Calculated properties

When La6AsP2Sb3 in C2/m is calculated with DFT-PBEsol, the enthalpy of formation is -1.4 eV atom⁻¹.

When cubic CdMg3 in Pm-3m is calculated with N12-SX, the calculated electronic band gap is 0.0 eV.

When Mg2HgZnS4 in P3m1 (at 4 GPa) is calculated with DFT-r2SCAN, the V/N is 21 Å³/atom.

We ran BEEF-vdW on K2NiF4-type Ca2SiO4 (+1% isotropic strain within the (100) plane) and found that its lowest optical-branch frequency at the BZ center (negative for an imaginary mode) is 182.9 1/cm.

When hexagonal Ir3NaB in P6/mmm is calculated with DFT-PBEsol, the enthalpy of formation is 0.1 eV atom⁻¹.

We ran GAM on GaN (+1% isotropic strain within the (10-10) plane) and found that its lowest optical-branch frequency at the BZ center (negative for an imaginary mode) is 129.9 1/cm, its relative permittivity εr (electronic contribution, averaged over directions) is 6.015 and its mean long-wavelength refractive index is 2.453. In the lab, unstrained GaN (P63mc) shows an electronic permittivity of 5.47 (from refractive index squared). In the lab, unstrained GaN (hexagonal, P63mc) shows a refractive index of 2.33 (at 1240 nm, at 1 eV).

When cubic GaNi4Sc in F-43m is calculated with WC, the V/N is 12 Å³/atom.

We ran SG4 on monoclinic NaGeH3 in P21/m and found that its V/N is 13 Å³/atom.

We ran mBJ on monoclinic VMgO2 in C2/m (remark: doubtful) and found that its mh* (harmonic average over directions) is 3.748 m_0.

We ran PET-MAD-S 1.6 (machine-learned potential) on tetragonal TlMgCsF4 in I4mm and found that its GH is 12.53 GPa, its modulus of elasticity (Hill average) is 33.79 GPa, its elastic constant C11 is 79.61 GPa, its elastic constant C12 is 30.31 GPa, its elastic constant C13 is 20.01 GPa and its elastic constant C33 is 48.16 GPa.

When tetragonal Nb2ZrCN2 in I4mm is calculated with DFT-HSE06 (remark: doubtful: it includes the strain energy of another functional's geometry), the enthalpy of formation is -1.2 eV atom⁻¹.

When rhombohedral GaZnSrBa in R3m is calculated with DFT-HSE06 (remark: doubtful: it includes the strain energy of another functional's geometry), the enthalpy of formation is -0.3 eV atom⁻¹.

We ran DFT-PBEsol on monoclinic Rb2GeSeTe in P21/m (remark: without LO-TO splitting) and found that its ω_max(Γ) is 250 1/cm.

When HgTlCl in P4/nmm is calculated with DFT (LDA), the V/N is 27 Å³/atom.

We ran DFT-r2SCAN on orthorhombic TiSrO3 in Imma and found that its relative permittivity εr (electronic contribution, averaged over directions) is 5.646 and its mean long-wavelength refractive index is 2.376. In experiments on TiSrO3 (cubic perovskite, Pm-3m), the electronic permittivity is 5.1 (single crystal, ellipsometry) and the refractive index is 2.38 (at 633 nm, 298 K).

When orthorhombic Ta2SiC in Imm2 (fixed W2SiC cell) is calculated with PET-MAD-S 1.6 (machine-learned potential) (remark: without LO-TO splitting), the ω_max(Γ) is 549 1/cm.

When tetragonal SnAlAgS4 in I-4 (+0.8% isotropic strain within the (001) plane) is calculated with DFT (LDA), the E_strained − E_unstrained is 0.267 meV atom⁻¹ and the average in-plane stress (tensile positive) is 0.270 GPa.

We ran DFT-r2SCAN on rhombohedral BiInO3 in R-3 (at 2 GPa) and found that its lowest optical-branch frequency at the BZ center (negative for an imaginary mode) is 105.4 1/cm, its relative permittivity εr (electronic contribution, averaged over directions) is 5.683, its mean long-wavelength refractive index is 2.384 and its birefringence (ne − no) is -0.053.

We ran SevenNet-0 (machine-learned potential) on GeSi11C2 in R3m (-1.6% uniaxial strain along [0001]) and found that its lowest optical-branch frequency at the BZ center (negative for an imaginary mode) is 52.76 1/cm.

When Ba2Ag2SeTeBr2 in P4mm is calculated with HISS+SOC, the V/N is 30 Å³/atom.

When rhombohedral KNCO in R3m is calculated with DFT-PBEsol, the calculated electronic band gap is 4.4 eV.

We ran HSE12s on Fe7Al2 in P-3m1 (+3.6% biaxial strain in the (0001) plane) and found that its magnetic moment per atom is 2.4 μB per atom.

We ran DFT-r2SCAN on tetragonal ZrSc3As2 in P-4m2 (fixed Sc3ZrSb2 cell) and found that its electrical resistivity at 300 K is 89 μΩ·cm.

We ran DFT-HSE06 on tetragonal ZnBeGeSiAs4 in I-4 and found that its lowest optical-branch frequency at the BZ center (negative for an imaginary mode) is 98.70 1/cm.

When tetragonal Pt3CaB in P4mm is calculated with HSEsol, the V/N is 15 Å³/atom.

We ran DFT (LDA) on monoclinic Pb3SeTe2 in C2/c and found that its calculated minimum direct energy gap is 0.519 eV.

We ran DFT-r2SCAN on monoclinic MoBr3 in C2/m (fixed MoCl3 cell) and found that its magnetic moment per atom is 0.0 μB per atom.

When monoclinic Nb2VN3 in Cm is calculated with HISS, the average DOS within approximately ±0.2 eV of the Fermi level is 0.034 states/eV per atom.

When rhombohedral Ge5Si3 in R3m (-1.2% uniaxial strain parallel to [11-20]) is calculated with DFT-PBEsol (remark: without LO-TO splitting), the ω_max(Γ) is 405 1/cm.

When rhombohedral AlIn4Sb5 in R3m is calculated with DFT-HSE06, the calculated minimum direct energy gap is 0.597 eV and the mh* (harmonic average over directions) is 0.085 m_0.

We ran DFT-r2SCAN on MgScNi in Cmcm and found that its average DOS within approximately ±0.2 eV of the Fermi level is 0.678 states/eV per atom, its Drude plasma energy ħω_p averaged over directions is 4.358 eV and its directionally averaged resistivity–mean free path product is 12.16 10⁻¹⁶ Ω m².

We ran r2SCAN+SOC on HgCaC4N4S4 in I-4 (remark: doubtful) and found that its mh* (harmonic average over directions) is 3.207 m_0.